DFT results

formula & space group & system & theory & volume [A^3/atom] & observed \\
\hline
monoclinic LaYNi₂Te₅ & P2/m & - & r2SCAN+rVV10 & 25.5 & - \\
Sr2AuBi & Fm-3m & - & r2SCAN+rVV10 & 30.9 & - \\
triclinic CrWF₇ & P1̄ & - & r2SCAN+U+rVV10 & 12.7 & - \\
monoclinic CuMoO₃ & C2/c & - & r2SCAN meta-GGA & 11.8 & - \\
orthorhombic InZr₂SiN₅ & Pbcn & - & r2SCAN meta-GGA & 12.6 & - \\
quartz-type germanium dioxide & - & - & r2SCAN+rVV10 & 13.2 & volume 13.53 Å³/atom (diffraction) \\
tetragonal NdZr₃Ta₂ & P4/nmm & - & r2SCAN meta-GGA & 23.2 & - \\
monoclinic Sc₈O₇ & P2/c & - & r2SCAN meta-GGA & 11.8 & - \\
Bi & R-3c & no spin & r2SCAN+rVV10 & 32.2 & Bi (R-3m): volume 35.38 Å³/atom (diffraction) \\
triclinic Sn₂GeSi & P1̄ & - & r2SCAN meta-GGA & 28.4 & - \\
monoclinic Rb₅ZnGeBr₃ & C2/c & - & r2SCAN meta-GGA & 39.9 & - \\
monoclinic MgAuInSe₂ & P2₁/m & - & r2SCAN+rVV10 & 23.3 & - \\